DFT results

Al2InGaSe4, sheet
functional: DFT (PBE)
remark: doubtful
electron affinity: 3.89 eV

hexagonal Sn$_{3}$Mn$_{6}$MgGe$_{3}$ in P$\bar{6}$m2
functional: PET-OMat-S (machine-learned potential)
E$_{f}$: -0.05 eV atom⁻¹

rhombohedral Pb$_{2}$SeTe in R$\bar{3}$m
functional: PET-OMAD-S (machine-learned potential)
E$_{f}$: -0.45 eV atom⁻¹

cubic CsO$_{4}$Cl, (110) face, t$_{film}$ = 11.4 Å
functional: DFT (PBE)
remark: doubtful: the cells may differ in a second way, such as a distortion that only some of them made, so their differences needn't come from the stated change
ionization potential: 6.75 eV

cubic FeSr$_{2}$H$_{6}$ in Fm$\bar{3}$m, neutral Fe$_{\mathrm{i}}$, relative to the pure elements, supercell of 36 atoms
functional: PET-OMat-S+D3(BJ) (machine-learned potential)
defect formation energy: 2.09 eV

Al3InO6 in R3, neutral Al interstitial, 40-atom cell
functional: r2SCAN meta-GGA
theoretical largest E$_{g}$ near the Fermi energy: 3.208 eV
theoretical energy of the lowest unoccupied state relative to the highest occupied state: 0.000 eV

3R-MoTe$_{2}$, free-standing 2D crystal, 1L
functional: DFT-LDA
electron affinity: 3.97 eV
expt.: MoTe2 (P63/mmc): electron affinity = 4.14 eV (film, 5.6 nm, UPS valence edge combined with the Tauc gap)

cubic InLi in Pm$\bar{3}$m, (110) face, t$_{film}$ = 4.7 Å
functional: r2SCAN+D4
work function: 3.57 eV

CuCd2GaS4 in I-42m, Mg substituting for Cu, 1 in 5
functional: DFT (PBE)
substitution energy: -1.12 eV

monoclinic NiPt$_{3}$GeSi$_{3}$ in Pm, In$_{\mathrm{Si}}$ (next to 2 Ge, 1 Ni and 5 Pt), substitution level 1/12
functional: r2SCAN meta-GGA
remark: doubtful: it includes the strain energy of another functional's geometry
substitution energy: 0.27 eV

hexagonal Ge$_{3}$Si$_{3}$N$_{8}$ in P$\bar{6}$, neutral Si$_{\mathrm{Ge}}$, relative to the pure elements, supercell of 28 atoms
functional: DFT (PBEsol)
defect formation energy: -2.38 eV

Nb$_{2}$CSn MAX phase in P6$_{3}$/mmc, neutral V$_{\mathrm{Nb}}$, 32-atom host supercell
functional: DFT (PBEsol)
N(E) within ~0.4 eV of E$_{F}$: 0.516 states/eV per atom

tetragonal BaSe$_{3}$ in P$\bar{4}$2$_{1}$m, neutral Se$_{\mathrm{i}}$, supercell of 32 atoms, under selenium-rich conditions
functional: AM05
remark: doubtful: it includes the strain energy of another functional's geometry
defect formation energy: 1.14 eV

tetragonal Fe$_{2}$KAs$_{2}$ in I4/mmm
functional: DFT (PBE)
N(E) within ~0.2 eV of E$_{F}$: 0.806 states/eV per atom
spin polarization near the Fermi level: -63.90 %
largest local magnetic moment (spin contribution): 0.903 μ_B

rhombohedral Ca$_{2}$NI in R$\bar{3}$m, (11$\bar{2}$0) face, t$_{film}$ = 5.6 Å
functional: DFT-LDA
ionization potential: 3.37 eV

hexagonal diamond Si in P6$_{3}$/mmc, (11$\bar{2}$0) face, 9.6 Å slab, dangling bonds saturated with H
functional: DFT (PBE)
remark: doubtful: it includes the strain energy of another functional's geometry
surface energy γ relative to the bulk crystal and gas-phase H$_{2}$: 0.157 J/m2